Simulation summary

Task: estimate the PBEsol result for the (101) surface of Zr-Sn compound Zr2Sn (I4/mcm) (8.7 Å thick film).
Answer: calculated band gap 0.00 eV

Q: What does HSE06 give for the (110) surface of InGaSb2 (indium gallium antimonide) (Pmc2_1) (11.6 Å thick film)?
A: The calculated band gap is 1.11 eV.
Measurements on bulk Ga0.5In0.5Sb (alloy, F-43m) find a band gap of 0.34 eV.

Q: What does HSE06 give for the (110) surface of Pt2Ni3B2 (C2/m) (8.4 Å film)?
A: The calculated band gap is 0.00 eV.

Task: estimate the r²SCAN+SOC result for the (100) surface of LaTiAlGe2 (I-4m2) (4.1 Å film).
Answer: calculated band gap 0.27 eV

Q: What does HSE06 give for the (100) surface of W3Al8 (C2/m) (8.9 Å film)?
A: The calculated band gap is 0.00 eV.

Q: What does r²SCAN+rVV10 give for Cd3Hg2Se2S3 (Imm2)?
A: The calculated band gap is 0.46 eV.

Q: What does r²SCAN+rVV10 give for the (001) surface of Pt-Pd-Cu compound PtPd4Cu4 (I4/mmm) (5.6 Å thick film)?
A: The calculated band gap is 0.00 eV.

Task: estimate the HISS result for the (110) L10 VRh surface (3.8 Å thick film).
Answer: calculated band gap 0.00 eV

Task: estimate the PBEsol result for the (100) surface of Sr2Fe2OSe2F2 (I4/mmm) (4.0 Å film) (remark: doubtful: the gap is so narrow that the bands may be crossed or inverted).
Answer: calculated band gap 0.08 eV

Q: What does TASK give for BaTiP2 (barium titanium phosphide) (P4/nmm)?
A: The calculated band gap is 0.00 eV.

Task: estimate the HISS result for the Ag-Pt-Cu compound AgPtCu10 (I4/mmm).
Answer: calculated band gap 0.00 eV

Task: estimate the HSEsol result for the (010) surface of Fe-Pt-Ga compound FePt3Ga (C2/c) (21.7 Å thick film).
Answer: calculated band gap 0.00 eV

Q: What does HISS give for Rb2NaMnF6 (I4/mmm)?
A: The calculated band gap is 4.88 eV.

Task: estimate the LDA result for the Y-Ru-Au compound Y3Ru2Au (P4/mmm).
Answer: calculated band gap 0.00 eV

Task: estimate the HSE06 result for a (0001) thin film of Ta-Co-Ni compound TaCo2Ni (thickness t ≈ 12 Å (ordered-cell indices)).
Answer: calculated band gap 0.00 eV

Q: What does HSE06 give for Cs2Cu2Cd2Se3S (Cm)?
A: The calculated band gap is 2.79 eV.

Q: What does HSE06 give for BaSr2PbO5 (barium strontium lead oxide) (P-42m)?
A: The calculated band gap is 1.68 eV.

Q: What does r²SCAN give for CsKI2O6 (Pm)?
A: The calculated band gap is 3.15 eV.

Q: What does HISS give for the (101) surface of Fe2AlB2 (P4/mbm) (8.8 Å film)?
A: The calculated band gap is 0.00 eV.
In the lab, bulk Fe2AlB2 (Cmmm) shows a band gap of 0 eV (metallic, no gap).

Q: What does HSE06+D3(BJ) give for Ga3AlSe2S2 (Cm)?
A: The calculated band gap is 1.99 eV.

Q: What does HSE06 give for Na2Li2ZrS2O2 (C2/m)?
A: The calculated band gap is 2.59 eV.

Task: estimate the BEEF-vdW result for the (100) surface of Nb-Ir-In compound Nb2Ir2In (P4/mbm) (3.8 Å thick film).
Answer: calculated band gap 0.00 eV

Task: estimate the HSE06 result for the Zr-Co-Ni-Sn compound ZrCoNiSn (F-43m).
Answer: calculated band gap 0.00 eV

Q: What does r²SCAN give for the (010) surface of Ta-Au compound TaAu5 (Amm2) (8.4 Å thick film)?
A: The calculated band gap is 0.00 eV.

Task: estimate the HSE12s+SOC result for the (100) FrLiPo surface (P4/nmm) (10.3 Å thick film).
Answer: calculated band gap 1.24 eV

Task: estimate the r²SCAN result for the Lu-Li-Ag compound LuLi2Ag3 (P-3m1).
Answer: calculated band gap 0.00 eV

Q: What does PBEsol give for the (100) surface of HfTi2Al2 (P4/mbm) (7.4 Å film)?
A: The calculated band gap is 0.00 eV.

Q: What does HSE06 give for ZnGa2S2Se2 (P1)?
A: The calculated band gap is 2.88 eV.

Q: What does HSE06 give for LaYNi2O5 (lanthanum yttrium nickel oxide) (Pm)?
A: The calculated band gap is 3.35 eV.

Task: estimate the HSE06 result for the Y-Ni-Zn compound YNi2Zn4 (P4_2/mnm).
Answer: calculated band gap 0.00 eV

Q: What does PBEsol give for Sc2HfB6 (scandium hafnium boride) (P6/mmm)?
A: The calculated band gap is 0.00 eV.

Q: What does HSE06 give for the (101) surface of Ta-V-Mn compound Ta4VMn5 (P4/mmm) (5.9 Å thick film)?
A: The calculated band gap is 0.00 eV.